Computed values

MEAM (force field) predicts that Bh CoPt has a volume per atom of 13.6 Å³/atom. In the lab, CoPt (P4/mmm) shows a volume of 13.34 Å³/atom (diffraction).

CHGNet 0.3.0 (machine-learned potential) gives NbO4Ti in Cmmm a volume per atom of 11.5 Å³/atom.

MACE-MPA-0+D3(BJ) (machine-learned potential) predicts that Hf2O8SnTi in P2 has a volume per atom of 13.4 Å³/atom.

PET-OMat-S (machine-learned potential) predicts that InAlPSb in P3m1 has a volume per atom of 28.0 Å³/atom.

DFT-r2SCAN predicts that chalcopyrite As2BeSi has a volume per atom of 19.0 Å³/atom.

DFT-PBEsol predicts that tetragonal SRO in I4/mcm has a volume per atom of 11.9 Å³/atom. Experiment gives SrRuO3 (Pnma) a volume of 12.08 Å³/atom (diffraction).

DFT-PBEsol predicts that lanthanum tantalate (LaTaO4) in P2/c has a volume per atom of 13.6 Å³/atom. Experimentally, LaTaO4 (Cmc21) has a volume of 13.63 Å³/atom (diffraction).

MACE-MPA-0 (machine-learned potential) gives ordered CdSe0.5S0.5 in P-4m2 a volume per atom of 28.2 Å³/atom.

DFT-PBEsol gives Sr-122 (SrFe2As2) in I4/mmm a volume per atom of 17.4 Å³/atom. When it is measured, the volume is 19.04 Å³/atom (diffraction).

PET-MAD-S 1.6 (machine-learned potential) gives ReO3-type tungsten trioxide a volume per atom of 13.7 Å³/atom. In the lab, WO3 (P21/c) shows a volume of 13.22 Å³/atom (diffraction).

DFT-r2SCAN gives tin (Sn) in P63/mmc a volume per atom of 35.3 Å³/atom. Measurements on Sn (I41/amd) find a volume of 27.05 Å³/atom (diffraction).

DFT-PBEsol predicts that rhombohedral cadmium metastannate has a volume per atom of 13.1 Å³/atom.

SevenNet-0 (machine-learned potential) predicts that ordered Sb2Se1.5Te1.5 in C2/m has a volume per atom of 31.8 Å³/atom.

DFT (LDA) predicts that BrCa2Cl5Rb2 in Cmmm has a volume per atom of 29.6 Å³/atom.

DFT-r2SCAN gives ordered Sc0.5In0.5N in Pmmn a volume per atom of 12.1 Å³/atom.

DFT-PBE predicts that NiTe2Zr6 in P-62m has a volume per atom of 21.3 Å³/atom.

DFT-r2SCAN gives La6O12TiV in P-62m a volume per atom of 20.2 Å³/atom.

SevenNet-l3i5 (machine-learned potential) gives AlAs4Ga4Sb in Cm a volume per atom of 25.0 Å³/atom.

CHGNet 0.3.0+D3(BJ) (machine-learned potential) predicts that AlGaN2 in P4/mmm has a volume per atom of 8.9 Å³/atom.

MACE-MPA-0 (machine-learned potential) predicts that MgZnV2F10 in C2 has a volume per atom of 13.1 Å³/atom.

DFT (LDA) predicts that Ir2NiSi6 in Immm has a volume per atom of 14.3 Å³/atom.

PBE+D3(BJ) gives VSnS3Se in P21/m a volume per atom of 20.4 Å³/atom.

PET-OMAD-S+D3(BJ) (machine-learned potential) gives BiSbTe3 in C2/m a volume per atom of 30.6 Å³/atom.

PET-MAD-S 1.6+D3(BJ) (machine-learned potential) predicts that Bi4BrCl3S4 in Pm has a volume per atom of 26.2 Å³/atom.

DFT-PBEsol predicts that Al2CuNi in Imm2 has a volume per atom of 12.7 Å³/atom.

PBE+D3(BJ) predicts that BiSbSe3 in R3m has a volume per atom of 27.1 Å³/atom.

DFT-PBEsol predicts that AlAs3In2 in Cmc21 has a volume per atom of 26.2 Å³/atom.

SevenNet-0 (machine-learned potential) gives lanthanum yttrium oxide (LaYO3) in P21/m a volume per atom of 15.2 Å³/atom.

AM05 predicts that yttrium orthoaluminate (YAlO3) in R-3c has a volume per atom of 10.1 Å³/atom. Measurements on YAlO3 (P63/mmc) find a volume of 12.34 Å³/atom (diffraction).

GFN1-xTB (tight binding) predicts that aluminum phosphide (AlP) in Cmc21 has a volume per atom of 21.5 Å³/atom.

SevenNet-0 (machine-learned potential) predicts that O2SSeTh2 in P4mm has a volume per atom of 18.7 Å³/atom.

MACE-MPA-0 (machine-learned potential) gives HfGeSi2O8 in P21 a volume per atom of 18.3 Å³/atom.